compound & space group & system & theory & result & expt. \\
\hline
C26H8F4N4S2 & P21/c & P = 0.5 GPa & HSE06+D3 & calculated minimum direct band gap 0.771 eV; harmonic mean of the directional hole effective masses 3.079 m_0 & - \\
CoCu4Al5 & C2/m & - & MACE-MPA-0 (machine-learned potential) & formation energy from the elements -0.3 eV atom⁻¹ & - \\
SrCa2Sc4O9 & R32 & - & MACE-MPA-0+D3(BJ) (machine-learned potential) & min. optical phonon freq. at Γ (imag. as negative) 11.81 cm-1 & - \\
Ga6AlAsSb6 & R3m & at 1 GPa & PET-OMAD-S (machine-learned potential) & average volume per atom 27 Å³/atom & - \\
A15 V3Sn & - & -2.4% [111] uniaxial strain & r2SCAN meta-GGA & average volume per atom 15 Å³/atom & unstrained V3Sn (Pm-3n): volume = 15.23 Å³/atom (diffraction) \\
BaLa5Te8 & I-4 & - & r2SCAN meta-GGA & B_0 48 GPa & - \\
RaN2 & C2/c & +0.75% isotropic strain within the (010) plane & r2SCAN meta-GGA & average volume per atom 20 Å³/atom & - \\
FeTi2Si2 & Immm & - & SevenNet-0 (machine-learned potential) & G_VRH 58.56 GPa; Young's modulus (Voigt–Reuss–Hill average) 157.9 GPa; Poisson's ratio (Voigt–Reuss–Hill average) 0.348; v_L (polycrystal) 7.154 km/s; transverse sound velocity v_t of the polycrystalline aggregate 3.453 km/s; Debye temperature from elastic wave velocities 478.9 K & - \\
SrCa4Ag5 & P4/mmm & - & N12 & average volume per atom 26 Å³/atom & - \\
Al2SSeTe & P1 & P1-type order, 62% pairs of dissimilar atoms & HSE06 hybrid DFT & median optical transition energy 6.394 eV & - \\
FeCoPtPd & Pmmm & in the FeCoPtNi lattice & DFT (PBEsol) & electronic density of states near the Fermi level (within about 0.2 eV) 0.628 states/eV per atom; average Fermi velocity 4.004 10⁵ m/s; spin polarization around the Fermi energy -34.81 %; maximum local spin moment 2.844 μ_B; orbital moment of the most magnetic element 0.058 μ_B & - \\
Pt7Ni & Fm-3m & no spin & DFT (PBEsol) & electronic density of states near the Fermi level (within about 0.4 eV) 1.657 states/eV per atom; relative energy E_rel (FM-initialized state taken as zero) 66.74 meV per Ni atom & - \\
Ni12MgSi3 & P4/mmm & - & SevenNet-0 (machine-learned potential) & min. optical phonon freq. at Γ (imag. as negative) 64.21 cm-1 & - \\
MgAl2SiO6 & P-3m1 & - & B3PW91 & E_onset (α = 10 μm⁻¹) 7.887 eV; reflectivity R(λ = 589 nm) 6.108 %; n at 589 nm 1.657; optical extinction coefficient at a wavelength of 589 nm 0.000; n at 193 nm 1.816; optical extinction coefficient at a wavelength of 193 nm 0.057 & - \\
TiMo3V2N6 & P3m1 & - & PET-OMat-S (machine-learned potential) & B_0 320 GPa & - \\
KInAs & C2/m & - & DFT (PBEsol) & calculated bandgap 0.4 eV & - \\